Calculated properties

crystal & symmetry & case & functional & remark & result & observed \\
\hline
K2PdCl4 & P4/mmm & - & PBEsol & - & ε$_s$ 5.2 & - \\
CoAg intermetallic & - & thin film exposing the (11$\bar{2}$0) face, ~8 Å thick & PBE & - & E$_{vac}$ − E$_F$ 4.21 eV & - \\
CdI2-type HfSe$_2$ & - & two-dimensional (2D) nanosheet, layer count 5 & PBE+D3(BJ) & - & cleavage energy 0.48 J/m^2 & - \\
rock-salt InN & Fm$\bar{3}$m, no. 225 & neutral indium vacancy, 32 atoms/cell & r2SCAN & doubtful & total spin moment per cell 3 μB; highest spin moment of any atom 0.225 μB & - \\
W$_2$SSe$_3$ & P3m1, no. 156 & neutral sulfur vacancy, 24-atom cell, μ$_i$ = μ$_i$(pure element) & PBE+D3(BJ) & - & defect formation enthalpy ΔH$_f$ 3.79 eV & - \\
MgPb$_4$SnSe$_2$S$_4$ & Pm, no. 6 & - & HSE06@PBE & - & calculated band-gap energy 0.49 eV & - \\
tungsten iron boride W$_2$FeB$_2$ & Immm, no. 71 & (100)-oriented surface, 11.1 Å thick film & PBE & doubtful & surface energy per unit area 4.20 J/m^2 & - \\
platinum nickel silicide PtNiSi$_2$ & Pmc2$_1$, no. 26 & (010)-oriented surface, 17.6 Å thick film & r2SCAN & - & surface energy per unit area 2.21 J/m^2 & - \\
NiCu$_2$ intermetallic & Immm, no. 71 & (010)-oriented surface, 5.4 Å thick film & PET-OMat-S (machine-learned potential) & - & surface energy per unit area 1.92 J/m^2 & - \\
nickel indium antimonide Ni$_2$InSb & Pmn2$_1$, no. 31 & (100)-oriented surface, 3.8 Å thick film & r2SCAN & - & density of states within about 0.2 eV of the Fermi energy 0.651 states/eV per atom & - \\
molybdenum telluride MoTe$_2$ & P2$_1$/m, no. 11 & - & PBE+D3(BJ) & - & mean interlayer distance 6.616 Å & - \\
tantalum tungsten molybdenum arsenide TaWMoAs$_3$ & Pm, no. 6 & - & LDA & - & unit-cell edge length a 3.325 Å; cell parameter along the b axis 3.351 Å; unit-cell edge length c 8.814 Å; crystallographic density D$_x$ 11.80 g/cc; nearest-neighbor distance averaged over all atoms 2.544 Å; average bond length from As to its 6 closest atoms 2.550 Å & - \\
Zr$_3$CN$_2$ & Immm, no. 71 & (010)-oriented surface, 9.3 Å thick film & PBE & - & surface energy per unit area 1.41 J/m^2 & - \\
Li3Mg2 & C2/m & (010) surface, 9.6 Å film & RPBE & - & E$_{vac}$ − E$_F$ 3.20 eV & - \\
BiSbSeTe$_2$ & R3m, no. 160 & two-dimensional (2D) nanosheet, 1L nanosheet & PET-OMat-S+D3(BJ) (machine-learned potential) & - & cleavage energy 0.39 J/m^2 & - \\
hafnium zirconium titanium nitride HfZrTiN$_3$ & P3m1, no. 156 & - & PBE & - & density of states within about 0.4 eV of the Fermi energy 0.339 states/eV per atom & - \\
B1 PbS & - & - & PET-OMAD-S (machine-learned potential) & - & V/N 25.7 Å3/atom & volume = 26.15 Å³/atom (diffraction) \\
WC-type VN & P$\bar{6}$m2, no. 187 & (11$\bar{2}$0)-oriented surface, 6.8 Å thick film & PBE & - & density of states within about 0.2 eV of the Fermi energy 0.664 states/eV per atom & - \\
CSi$_3$ & P3m1, no. 156 & - & PBEsol & - & density of states within about 0.2 eV of the Fermi energy 0.250 states/eV per atom; mean magnitude of the group velocity on the Fermi surface 5.731 10⁵ m/s & - \\
yttrium tantalum oxide YTaO$_4$ & P2$_1$/c, no. 14 & (010)-oriented surface, 7.4 Å thick film & MACE-MPA-0 (machine-learned potential) & - & surface energy per unit area 0.99 J/m^2 & - \\
WC-type MoP & - & - & PBEsol & - & density of states within about 0.2 eV of the Fermi energy 0.384 states/eV per atom; mean magnitude of the group velocity on the Fermi surface 6.289 10⁵ m/s & - \\
GaBSb$_2$ & R3m, no. 160 & neutral gallium vacancy, 28-atom cell, μ$_i$ = μ$_i$(pure element) & LDA & doubtful: it includes the strain energy of another functional's geometry & defect formation enthalpy ΔH$_f$ 0.65 eV & - \\
Zn$_2$SSe & Pmc2$_1$, no. 26 & - & SevenNet-0 (machine-learned potential) & - & ΔE$_f$ -0.76 eV/atom & - \\
LaSnPb2 & P4/mmm & - & PBE & - & ΔE$_f$ -0.50 eV/atom & - \\